Computed values

| compound | space group | case | method | V/N [Å³/atom] | experimental value |
|---|---|---|---|---|---|
| CsCl-type ZnO | - | - | r²SCAN | 9 | ZnO (P63mc): volume = 11.90 Å³/atom (293 K, diffraction) |
| monoclinic Co1 Te4 Ti2 | C2/m, #12 | - | r²SCAN | 22 | - |
| Cd6ZnS2Se5 | R3m | - | r²SCAN | 27 | - |
| NbSn3S5Se3 | Cm | - | SevenNet-0 (machine-learned potential) | 25 | - |
| CaSr2PdO5 | Immm | - | PET-MAD-S 1.6 (machine-learned potential) | 14 | - |
| La3TaS7 | Cmcm | +3% biaxial strain in the (001) plane | HSE | 25 | - |
| cubic Ir2 La1 | Fd-3m, #227 | - | HSE | 19 | volume = 18.92 Å³/atom (diffraction) |
| PtZn | Pmmn | - | SCAN+rVV10 | 14 | PtZn (P4/mmm): volume = 14.40 Å³/atom (diffraction) |